| crystal | space group | system | functional | result | measured |
|---|---|---|---|---|---|
| Nb | Im-3m, #229 | - | PBE | N(E) within ~0.4 eV of E_F 1.401 states/eV per atom; orientationally averaged unscreened plasma frequency 9.079 eV; ⟨ρλ⟩ (orientational average) 3.956 10⁻¹⁶ Ω m² | plasma energy 7.21 eV (from infrared Drude fit, optical), product of resistivity and mean free path 3.72 10⁻¹⁶ Ω m² (the material constant of Mayadas et al.) |
| zincblende GaP | F-43m, #216 | (001) in-plane biaxial strain of +1.2% | LDA | harmonic average of the effective mass of holes over crystal directions 0.187 m0 | unstrained GaP (zincblende, F-43m): hole mass 0.5 m_e (300 K) |